Computed values

| Crystal | Symmetry | Theory | Remark | Maximum zone-center phonon frequency (no LO-TO splitting) [cm-1] | measured |
|---|---|---|---|---|---|
| AgBaCoH6 | No. 216 | DFT (PBEsol) | without LO-TO splitting | 1819 | - |
| ScAgIn2 | No. 225 | SevenNet-l3i5 (machine-learned potential) | without LO-TO splitting | 135 | - |
| Ag2HgSiS3Te | Cm | DFT (PBEsol) | without LO-TO splitting | 494 | - |
| Al6P2AsSb3 | No. 156 | DFT (PBEsol) | without LO-TO splitting | 429 | - |
| Ca2HfO4 | No. 139 | DFT (PBEsol) | without LO-TO splitting | 658 | - |
| Pb3S2Te | P63mc | DFT (PBEsol) | without LO-TO splitting | 244 | - |
| Li2CN2 | I4/mmm | DFT (PBEsol) | without LO-TO splitting | 2072 | highest zone-centre phonon = 2035 cm⁻¹ (powder, diffuse-reflectance FTIR) |
| LuIrAl | No. 189 | SevenNet-l3i5 (machine-learned potential) | doubtful: it relaxed to a cell whose proportions differ from the given one's by over 8%; without LO-TO splitting | 324 | - |
| MnFeAu4Zn2 | No. 123 | PET-OMat-S (machine-learned potential) | without LO-TO splitting | 190 | - |
| Ir2Cu4Al9 | P-3m1 | SevenNet-0 (machine-learned potential) | without LO-TO splitting | 333 | - |
| Mo6RhPd | No. 200 | DFT (PBEsol) | without LO-TO splitting | 269 | - |
| ScAl6GaAs8 | P3m1 | DFT (PBEsol) | without LO-TO splitting | 376 | - |